First-principles data

With HSE06, we obtain for a neutral vacant O site in monoclinic WTa2Rb2TeO12 (C2/m) a change of the net moment by a vacancy of 0.00 μB.
Calculations on TaCo (Cmcm) with r²SCAN yield a density of 14.02 g/cm³, an energy above competing phases of 63 meV/atom, a cohesive energy of 6.49 eV/atom and a states at Fermi level of 0.37 per eV per atom.
With r2SCAN with independent particles and r2SCANh's gap, at long wavelengths, we obtain for monoclinic PdGe11O24 (C2) (gap: own, wavelength: 589, thickness: 500) a long-wave refractive index by independent particles of 2.07 and a long-wave birefringence by independent particles of 0.060.
Calculations on orthorhombic MnWSb7B7F64 (Cmm2) with r2SCAN+rVV10 yield a density of 3.86 g/cm³, an energy above competing phases of 69 meV/atom and a cohesive energy of 4.30 eV/atom.
Calculations on trigonal HgCu2TeI2 (P3_1) with HSE06 yield a theoretical least direct gap of 1.83 eV.
Calculations on triclinic V7Ti16PdO40 (P-1) with r2SCAN+U yield a shear modulus of 80 GPa and a Young's modulus of 210 GPa.
With r2SCAN+U, we obtain for orthorhombic barium cuprate (BaCuO2) (Cmcm) a bulk modulus of 89 GPa. When BaCuO2 (Im-3m) is measured, the bulk modulus is 114 GPa.
With r²SCAN, we obtain for the (0001) surface of hexagonal Au2ScCsSb2 (P6_3/mmc) (another termination) a surface energy of 0.50 J/m².
Calculations on BaIn2P2 (P63/mmc) with r2SCAN+rVV10 yield a density of 5.13 g/cm³, an energy above competing phases of 7 meV/atom and a cohesive energy of 3.68 eV/atom.
With DD-RSH-CAM with spin-orbit coupling, we obtain for tetragonal ordered In0.2Al0.8N (I-4) a theoretical excess of the least direct gap over the band gap by DD-RSH-CAM of 0.00 eV.
Calculations on orthorhombic YB2C2 (Pbam) with r²SCAN yield a bulk modulus of 188 GPa. In the lab, YB2C2 (P4/mbm) shows a bulk modulus of 116 GPa (polycrystal).
With r2SCAN+rVV10, we obtain for triclinic sodium oxalate (Na2C2O4) (P-1) a density of 2.38 g/cm³ and a cohesive energy of 5.30 eV/atom.
Calculations on K2Y3BO4N2 (R-3m) with DD-r2SCANH with spin-orbit coupling yield an excess of the least direct gap over the band gap by DD-r2SCANH of 0.19 eV.
With r²SCAN, we obtain for the (100) surface of Ni2PtSi6 (C2/c) (no spin) a work function of 4.59 eV.
With r²SCAN, we obtain for Na2La2AlV2O10 (I4/mmm) (face: (0 0 1)) a share of the equilibrium shape on its main form of face of 58 %, an elongation of the equilibrium shape of 1 and a share of the equilibrium shape on {001} of 58 %.
Calculations on In3AsSe6 (P-1) (element: In) with r²SCAN yield a mean screening shift of In 3d5/2 of 0.73 eV.